DFT results

Calculations on Ge2 N2 Sr3 (P2_1/m) with DFT (r2SCAN) yield a V/N of 22.3 A^3/atom. Measurements on it find a volume of 22.34 Å³/atom (diffraction).
With DFT (r2SCAN), we obtain for NaBaY(BO3)2 (R-3) a formation energy of -3.02 eV per atom.
Calculations on tantalum disulphide (TaS2) (P6_3/mmc) with DFT (r2SCAN) yield a formation energy of -1.20 eV per atom. When it is measured, the formation enthalpy is -354 kJ/mol (powder, Kubaschewski's thermochemical tables).
With phonons at Γ and the response to a field (r2SCAN+rVV10), we obtain for Ag1 Al1 Te4 Zn2 (I-42m) a static dielectric constant used in AMSET of 10.1 and an effective polar-mode energy E_po of 26 meV.